{"formula": "Cu2Ni", "sg": "P-3m1", "xc": "DFT-PBEsol", "resistivity at 300 K [μΩ cm]": 2.9}
{"formula": "Ga7P2As3Sb2", "sg": "R3m", "xc": "DFT-r2SCAN", "lowest optical phonon at the zone centre (negative if imaginary) [cm⁻¹]": 33.31}
{"formula": "CdBa4", "sg": "P-1", "xc": "r2SCAN+D3(BJ)", "calculated band gap [eV]": 0.00}
{"formula": "Ti3SnC2Ge2", "sg": "Pmm2", "xc": "SOGGA", "density of states within about 0.2 eV of the Fermi level [states/eV per atom]": 0.742}
{"formula": "NbV3C2N2", "sg": "Pmm2", "xc": "DFT (LDA)", "magnetic moment [μB/atom]": 0.00}
{"formula": "HgSe", "sg": "Pnma", "case": "-0.75% biaxial strain in the (100) plane", "xc": "rVV10", "energy relative to the unstrained cell [meV/atom]": 0.555, "mean in-plane stress, positive in tension [GPa]": -0.405}
{"formula": "Al2Zn2Sr", "sg": "I4/mmm", "xc": "WC", "density of states within about 0.2 eV of the Fermi level [states/eV per atom]": 0.363}
{"formula": "AgCuZrMg", "sg": "F-43m", "case": "on the lattice of MgZrAuAg", "xc": "optB86b-vdW", "density of states within about 0.2 eV of the Fermi level [states/eV per atom]": 0.542, "mean Fermi velocity [10⁵ m/s]": 4.364}
{"formula": "tetragonal perovskite SnSrO3", "xc": "rigid-ion Morse (force field)", "volume [Å³/atom]": 13.4, "experimental value": "SnSrO3 (Pnma): volume 13.07 Å³/atom (diffraction)"}
{"formula": "WTaGeSi3", "sg": "P4mm", "xc": "r2SCAN+SOC", "remark": "doubtful: it includes the strain energy of another functional's geometry", "formation energy [eV/atom]": -0.23}
{"formula": "YAlO3", "sg": "P21/m", "xc": "DFT-PBEsol", "volume [Å³/atom]": 13.6, "experimental value": "YAlO3 (P63/mmc): volume 12.34 Å³/atom (diffraction)"}
{"formula": "TaF4", "sg": "I4/mmm", "case": "-1% biaxial strain in the (001) plane", "xc": "r2SCAN+D3(BJ)", "lowest optical phonon at the zone centre (negative if imaginary) [cm⁻¹]": 98.88}